Simulation summary

Crystal	Space group	Case	experiment	Functional	Result
Mn3CrO8	P2/m	-	-	r²SCAN+U	mean atomic volume 10.0 Å³ per atom
CrB2	P-6m2	-	CrB2 (P6/mmm): formation enthalpy -0.449 eV/atom (298 K)	GGA-PBE	heat of formation -0.37 eV per atom
Mg3LaAs3	R3m	-	-	r²SCAN+rVV10	density 4.42 g/cc; E_compound − E_competing phases 24 meV per atom; cohesive energy per atom 3.75 eV per atom
ZrScS2	P63/mmc	nonmagnetic calculation	-	r²SCAN	density 4.65 g/cc; cohesive energy per atom 5.83 eV per atom; density of states at the Fermi level 0.53 per eV per atom
Ti2U	R3m	-	-	r²SCAN+D4	net magnetization 0.00 μ_B/atom
CuTiZr	Cmcm	-	-	GGA-PBE	density 6.47 g/cc; E_compound − E_competing phases 55 meV per atom; cohesive energy per atom 5.08 eV per atom; density of states at the Fermi level 1.46 per eV per atom
FeReTi2	Fm-3m	-	-	r²SCAN	largest site-resolved magnetic moment 1.60 Bohr magnetons; magnetic polarization J 0.13 T; spin polarization ratio at the Fermi energy (absolute value) 41 %; magnetic energy difference ΔE = E_other − EFM (lowest-energy other order) 64.8 meV per magnetic atom
theta-CuAl2	I4/mcm	-	formation enthalpy -40.2 kJ/mol (θ)	GGA-PBE	heat of formation -0.16 eV per atom
VF5	I4/m	-	VF5 (Pnma): volume 14.16 Å³/atom (diffraction)	r²SCAN+U+rVV10	mean atomic volume 12.2 Å³ per atom
Cr6Al7Cu7Se20	C2	-	-	HSE06+D3	calculated lowest direct bandgap 0.84 eV; density 4.84 g/cc
AgPO3	P41	-	AgPO3 (P21/c): volume 13.11 Å³/atom (diffraction)	GGA-PBE	mean atomic volume 21.9 Å³ per atom
GaNaRb2As2	Ibam	-	-	HSEsol	net magnetization 0.00 μ_B/atom
ScCl3	R-3	-	-	HSE	calculated bandgap energy 5.17 eV
Co3Ni3Pt2	R-3m	-	-	r²SCAN	largest site-resolved magnetic moment 2.08 Bohr magnetons; magnetic polarization J 1.10 T; spin polarization ratio at the Fermi energy (absolute value) 64 %; magnetic energy difference ΔE = E_other − EFM (lowest-energy other order) 106 meV per magnetic atom
Ba2YBiO6	I4/m	-	-	r²SCAN	density 7.00 g/cc; E_compound − E_competing phases -109 meV per atom; cohesive energy per atom 5.43 eV per atom
Mn2YGe2	I4/mmm	-	-	GGA-PBEsol	net magnetization 0.00 μ_B/atom